First-principles data

HSE06 hybrid DFT predicts that tetragonal Sr2Ti2AsSbOF2(100) [No. 107] (film thickness 8.1 Å) has a calculated smallest direct gap of 0.496 eV. Experiment gives BaCu2Se2 (Pnma) a band gap of 1.8 eV (powder, 295 K, diffuse reflectance). HSE06 hybrid DFT gives trigonal barium copper selenide (BaCu2Se2) [No. 164] a calculated smallest direct gap of 1.669 eV. Experimentally, bulk Ga0.5In0.5As (alloy, F-43m) has a band gap of 0.75 eV. HSE06 hybrid DFT gives a (010) slab of orthorhombic indium gallium arsenide (InGaAs2) [No. 26] (film thickness 14.4 Å) a calculated smallest direct gap of 1.141 eV. rMS-RPBEl predicts that SnHg3Se4 [I-42m] has a calculated smallest direct gap of 1.114 eV.